DFT (LDA) predicts that InAlS3 (C2/m) has a volume of 22.0 Å³/atom. DFT-PBEsol gives K4Au4SeS7 (Imm2) a volume of 24.6 Å³/atom. SevenNet-0 (machine-learned potential) predicts that SmS2 (P21/c) has a volume of 21.4 Å³/atom. DFT-PBEsol predicts that AuAgPd2In2 (Cm) has a volume of 17.1 Å³/atom. DFT-r2SCAN gives ScNiP (Pnma) a volume of 13.9 Å³/atom. DFT-PBEsol predicts that Zr2Pt3Si4 (Cmce) has a volume of 15.4 Å³/atom. DFT-PBEsol gives Fe3Co2 (I4/mmm) a volume of 11.0 Å³/atom. DFT-r2SCAN gives RuNi5 (Amm2) a volume of 11.2 Å³/atom. DFT-PBEsol gives AuZn (P213) a volume of 15.6 Å³/atom. Experiment gives AuZn (Pm-3m) a volume of 15.58 Å³/atom (diffraction). r2SCAN+SOC gives CaZn2Bi2 (P-3m1) a volume of 27.4 Å³/atom. revTPSS gives Mg6Se2STe3 (P31m) a volume of 29.4 Å³/atom. DFT-r2SCAN predicts that LaPd4Sn2 (P42/mnm) has a volume of 19.9 Å³/atom. PET-OMat-S (machine-learned potential) predicts that TiPd3Zn2 (P4/mmm) has a volume of 14.9 Å³/atom. DFT-r2SCAN gives InAlSbAs (P3m1) a volume of 28.9 Å³/atom. MACE-MPA-0 (machine-learned potential) predicts that EuRhSi3 (I4mm) has a volume of 17.8 Å³/atom. PET-MAD-S 1.6+D3(BJ) (machine-learned potential) predicts that CuAgCdGeSe2Te2 (P1) has a volume of 26.9 Å³/atom. PET-OMat-S+D3(BJ) (machine-learned potential) gives ZrMoWO8 (P3m1) a volume of 16.9 Å³/atom. DFT-r2SCAN gives Ni2HfGe2 (I4/mmm) a volume of 14.4 Å³/atom. GAM predicts that NiAg7Al8 (Pm-3m) has a volume of 16.3 Å³/atom. DFT-r2SCAN predicts that AgAlS2 (P3m1) has a volume of 18.3 Å³/atom. When AgAlS2 (P3m1) is measured, the volume is 18.14 Å³/atom (diffraction). DFT-r2SCAN gives Ti2Cr (I4/mmm) a volume of 15.1 Å³/atom. DFT-HSE06 predicts that SnSi2GeSe8 (C2) has a volume of 28.8 Å³/atom. DFT-PBEsol predicts that Ti3VO8 (Immm) has a volume of 10.2 Å³/atom. DFT-PBEsol predicts that SnGe4Si (I-4m2) has a volume of 24.2 Å³/atom. DFT-PBEsol predicts that Ag10Zn2AsP (I4/mmm) has a volume of 17.2 Å³/atom. DFT-r2SCAN predicts that Hf4Ti2SiGe3 (Cm) has a volume of 18.0 Å³/atom. DFT-PBEsol gives AgCdHgAlS4 (Ama2) a volume of 23.0 Å³/atom. SevenNet-0 (machine-learned potential) gives CoPt2Ni3 (P-3m1) a volume of 12.7 Å³/atom. BEEF-vdW predicts that YScZr6Cu4 (I4mm) has a volume of 20.2 Å³/atom. PET-MAD-S 1.6 (machine-learned potential) predicts that YPdAuZn5 (C2/m) has a volume of 17.3 Å³/atom. PET-OMAD-S (machine-learned potential) predicts that Mo8Ru (I4/mmm) has a volume of 15.2 Å³/atom. DFT-r2SCAN predicts that Li3Lu3SeS5 (Cm) has a volume of 19.9 Å³/atom.